{"compound": "rhombohedral Br8CaPb3", "space_group": "R-3m", "method": "r2SCAN+rVV10", "theoretical spin-orbit-corrected direct band-gap energy [eV]": 2.41}
{"compound": "orthorhombic Ag5S4Sb", "space_group": "Immm", "method": "r²SCAN", "theoretical spin-orbit-corrected direct band-gap energy [eV]": 0.86, "experiment": "Ag5S4Sb (stephanite, Cmc21): band gap 1.6 eV"}
{"compound": "orthorhombic CsMoO6Ta", "space_group": "Imma", "method": "r²SCAN", "theoretical spin-orbit-corrected direct band-gap energy [eV]": 2.60}
{"compound": "monoclinic Ga5I6Na", "space_group": "C2/m", "method": "r2SCAN+rVV10", "theoretical spin-orbit-corrected direct band-gap energy [eV]": 1.80}
{"compound": "triclinic Cl3CuGaI", "space_group": "P1", "method": "r2SCAN+rVV10", "theoretical spin-orbit-corrected direct band-gap energy [eV]": 2.34}
{"compound": "orthorhombic La2S5SnZn", "space_group": "Cmc2_1", "method": "r²SCAN", "theoretical spin-orbit-corrected direct band-gap energy [eV]": 1.06}
{"compound": "monoclinic NaO3TiTl", "space_group": "C2/c", "method": "r²SCAN", "theoretical spin-orbit-corrected direct band-gap energy [eV]": 3.14}
{"compound": "CaSc2Te4", "space_group": "Cmcm", "method": "r2SCAN+rVV10", "theoretical spin-orbit-corrected direct band-gap energy [eV]": 0.51}
{"compound": "C8H15Cl3HgN2", "space_group": "Cc", "method": "r2SCAN+rVV10", "theoretical spin-orbit-corrected direct band-gap energy [eV]": 3.60}
{"compound": "Rb2ZnSnTe4", "space_group": "I-42m", "method": "r2SCAN+rVV10", "theoretical spin-orbit-corrected direct band-gap energy [eV]": 1.33}
{"compound": "monoclinic I2O6Pb3Se2", "space_group": "C2/c", "method": "r²SCAN", "theoretical spin-orbit-corrected direct band-gap energy [eV]": 2.72}
{"compound": "monoclinic Cl6K5Tl", "space_group": "C2/m", "method": "r2SCAN+rVV10", "theoretical spin-orbit-corrected direct band-gap energy [eV]": 4.52}
{"compound": "tetragonal BrCs4HTe", "space_group": "I4mm", "method": "r2SCAN+rVV10", "theoretical spin-orbit-corrected direct band-gap energy [eV]": 2.09}
{"compound": "orthorhombic AuCsNa2O2", "space_group": "Pnnm", "method": "r²SCAN", "theoretical spin-orbit-corrected direct band-gap energy [eV]": 2.13}
{"compound": "orthorhombic KPaPtSe3", "space_group": "Cmcm", "method": "r2SCAN+rVV10", "theoretical spin-orbit-corrected direct band-gap energy [eV]": 0.48}
{"compound": "monoclinic As3Ru2Sb", "space_group": "Pm", "method": "r²SCAN", "theoretical spin-orbit-corrected direct band-gap energy [eV]": 0.69}
{"compound": "Ba2Pb(AsO4)2", "space_group": "R-3m", "method": "r²SCAN", "theoretical spin-orbit-corrected direct band-gap energy [eV]": 4.23}
{"compound": "monoclinic AgCl6Na2Tl3", "space_group": "C2/m", "method": "r2SCAN+rVV10", "theoretical spin-orbit-corrected direct band-gap energy [eV]": 2.55}
{"compound": "tetragonal HgK2O2", "space_group": "I4/mmm", "method": "r²SCAN", "theoretical spin-orbit-corrected direct band-gap energy [eV]": 2.68}
{"compound": "tetragonal B2C2Ra", "space_group": "I4/mcm", "method": "r²SCAN", "theoretical spin-orbit-corrected direct band-gap energy [eV]": 0.37}
{"compound": "monoclinic BrHHgSe", "space_group": "Cm", "method": "r2SCAN+rVV10", "theoretical spin-orbit-corrected direct band-gap energy [eV]": 1.51}
{"compound": "V2Ru2SbAs", "space_group": "Pm", "method": "r²SCAN", "theoretical spin-orbit-corrected direct band-gap energy [eV]": 0.68}
{"compound": "orthorhombic HgI3Li", "space_group": "Cmc2_1", "method": "r2SCAN+rVV10", "theoretical spin-orbit-corrected direct band-gap energy [eV]": 1.82}
{"compound": "Ba2PoO4", "space_group": "I4/mmm", "method": "r²SCAN", "theoretical spin-orbit-corrected direct band-gap energy [eV]": 0.33}
{"compound": "triclinic BiCuO8W2", "space_group": "P-1", "method": "r²SCAN", "theoretical spin-orbit-corrected direct band-gap energy [eV]": 0.93, "experiment": "smallest direct gap 1.97 eV (triclinic, powder, steady-state photoluminescence)"}
{"compound": "trigonal BaCl9Cs3Pb2", "space_group": "P-3m1", "method": "r2SCAN+rVV10", "theoretical spin-orbit-corrected direct band-gap energy [eV]": 2.73}
{"compound": "monoclinic F3H2Tl", "space_group": "C2/c", "method": "r²SCAN", "theoretical spin-orbit-corrected direct band-gap energy [eV]": 4.90}
{"compound": "ScGeTaO6", "space_group": "P42nm", "method": "r²SCAN", "theoretical spin-orbit-corrected direct band-gap energy [eV]": 2.91}
{"compound": "Ra2CdB6O12", "space_group": "R-3", "method": "r²SCAN", "theoretical spin-orbit-corrected direct band-gap energy [eV]": 5.28}
{"compound": "rhombohedral Ac3CeCs3Se8", "space_group": "R-3m", "method": "r2SCAN+rVV10", "theoretical spin-orbit-corrected direct band-gap energy [eV]": 1.09}
{"compound": "monoclinic RaSe5Sr4", "space_group": "C2/m", "method": "r2SCAN+rVV10", "theoretical spin-orbit-corrected direct band-gap energy [eV]": 2.79}
{"compound": "Na8PbO6", "space_group": "R-3", "method": "r²SCAN", "theoretical spin-orbit-corrected direct band-gap energy [eV]": 1.98}